Computed values

| Compound | Space group | System | Theory | Remark | Result | expt. |
|---|---|---|---|---|---|---|
| La3AlO6 | Cmc2_1, orthorhombic | - | r2SCAN | - | average electron effective mass 1.27 m0 | - |
| ilmenite-type MnNiO3 | - | - | PBEsol | - | lattice parameter a 4.839 Å; lattice parameter c 13.35 Å | a = 4.905 Å (ilmenite, 298 K) |
| rutile GeO2 | P42/mnm | (100) surface, 8.9 Å film | PBE+D3(BJ) | - | VBM depth below vacuum 8.39 eV | - |
| CdZnS2 | P3m1, trigonal | - | PBEsol | - | lattice parameter a 3.937 Å; lattice parameter c 13.07 Å | - |
| MgZn2O3 | P3m1, trigonal | neutral Mg antisite on the Zn site (site 1 of 2), 24-atom supercell under +0.75% (0001) biaxial strain ({111} of the parent cubic lattice), pure-element chemical potentials | PET-OMat-S (machine-learned potential) | - | defect formation energy -2.36 eV | - |
| 3R-MoTe2 | R3m | sheet, 1 layer | LDA | - | heat of formation -0.16 eV per atom | - |
| WMo3N2 | Imm2 | (100) surface, 4.2 Å film | PET-OMAD-S (machine-learned potential) | - | γ_surf 2.09 J/m2 | - |
| TaMoSSe3 | P3m1, trigonal | P substitutional on Se (site 2 of 3), 8.33% P doping | PBE+D3(BJ) | - | mean density of states in a window of roughly ±0.4 eV centred on EF 0.389 states/eV per atom | - |
| CrNiTe2 (010) | Imm2, orthorhombic | 5.7 Å thick film | PBE | - | net magnetization 0.92 μB per atom | - |
| Sn3S4Se2 | C2/m, monoclinic | two-dimensional structure, thickness of 2 layers | HSE06@PBE | - | conduction band minimum below the vacuum level 5.03 eV | - |
| YAlSi (100) | Cmcm, orthorhombic | 6.0 Å thick film | MACE-MPA-0 (machine-learned potential) | - | γ_surf 1.26 J/m2 | - |
| SiGe3O8 | Immm, orthorhombic | B substitutional on Ge (site 1 of 2), 16.7% B doping | PBEsol | doubtful: the moment doesn't fit the electron count, so bands are partly filled on this k-mesh | calculated largest spacing between adjacent energy levels near the Fermi level 2.541 eV; calculated highest occupied to lowest unoccupied eigenvalue gap 0.000 eV | - |
| ZnIn2Te2Se2 | Fmm2 | - | r2SCAN | - | heat of formation -0.61 eV per atom | - |
| HfTiN2 | P4/mmm, tetragonal | - | r2SCAN+rVV10 | - | calculated VBM–CBM gap 0.00 eV | - |
| tolbachite (CuCl2) | - | - | PBE+D4 | - | maximum atom-resolved spin moment 0.526 μ_B | ordered moment 0.5 μB (monoclinic layered, for Cu, 2 K, neutron powder diffraction) |
| beta-SrSi2 | I41/amd | (110) surface, 4.7 Å film | r2SCAN+D4 | - | vacuum work function 2.90 eV | - |
| CrB-type YSi (100) | - | 8.6 Å thick film | PBE | - | mean density of states in a window of roughly ±0.2 eV centred on EF 0.873 states/eV per atom | - |
| InB2Al3N6 | P1 | - | PBE | doubtful: the cells may differ in a second way, such as a distortion that only some of them made, so their differences needn't come from the stated change | average electron effective mass 0.47 m0 | - |
| MgHfO3 | R3c, rhombohedral | neutral O vacancy, 40-atom simulation cell, with respect to the elemental phases | PW91 | doubtful: it includes the strain energy of another functional's geometry | defect formation energy 6.88 eV | - |
| NbWMoC3 | P3m1, trigonal | N substitutional on C (next to 3 Mo and 3 Nb), 1/12 substitution | PBE | - | lattice parameter a 2.953 Å; lattice parameter c 8.569 Å; mean distance between the dopant and its 6 nearest neighbours 2.229 Å; volume change per atom -0.464 % | - |
| Hf3Zr2C5 | R-3m | N substituting for C (next to 6 Zr), 6.67% N | PBEsol | - | lattice parameter a 3.271 Å; lattice parameter c 40.04 Å; mean distance between the dopant and its 6 nearest neighbours 2.322 Å; volume change per atom -0.448 % | - |
| TiTaC2 | R-3m, rhombohedral | - | MACE-MPA-0 (machine-learned potential) | - | atomic volume 10.7 Å^3/atom | - |
| Ti2CuAl | Pmmm | neutral N interstitial, 32-atom cell | PBE | - | largest displacement magnitude among host-lattice atoms 0.102 Å | - |
| Nb2SC MAX phase | P63/mmc | (11-20) surface, 4.9 Å film | PBEsol | - | mean nearest-neighbor separation 2.221 Å; separation of the film's two opposite outermost atomic planes 3.801 Å; minimum interatomic distance 2.111 Å | - |
| bcc Sr (110) | - | 16.5 Å thick film | PBEsol | doubtful | mean density of states in a window of roughly ±0.2 eV centred on EF 1.133 states/eV per atom | - |
| TiSe (001) | Pnma, orthorhombic | 9.3 Å thick film | r2SCAN | - | mean density of states in a window of roughly ±0.2 eV centred on EF 1.352 states/eV per atom | - |
| NbMoSe3Te | P3m1 | - | PBE+rVV10L | - | mean density of states in a window of roughly ±0.4 eV centred on EF 0.476 states/eV per atom | - |
| Zr2TaC | P63/mmc | neutral Ta interstitial, 32-atom cell | PBEsol | - | mean density of states in a window of roughly ±0.4 eV centred on EF 0.670 states/eV per atom | - |
| wurtzite ZnO | P63mc | (10-10) surface, 8.5 Å film | MACE-MPA-0 (machine-learned potential) | - | γ_surf 0.88 J/m2 | - |
| MgCdZnO3 | Cm, monoclinic | Ni substitutional on Zn, 1/6 substitution | PBEsol | - | total spin magnetic moment of the cell 2.074 μ_B; maximum atom-resolved spin moment 1.556 μ_B | - |
| cubic YSn3 (111) | - | 10.7 Å thick film | r2SCAN | doubtful | mean density of states in a window of roughly ±0.2 eV centred on EF 0.470 states/eV per atom | - |
| AgCu2Sn | P-6m2 | - | r2SCAN | - | lattice parameter a 4.118 Å; lattice parameter c 4.841 Å; mass per unit volume 8.260 g/cc; mean nearest-neighbor separation 2.542 Å; minimum interatomic distance 2.415 Å | - |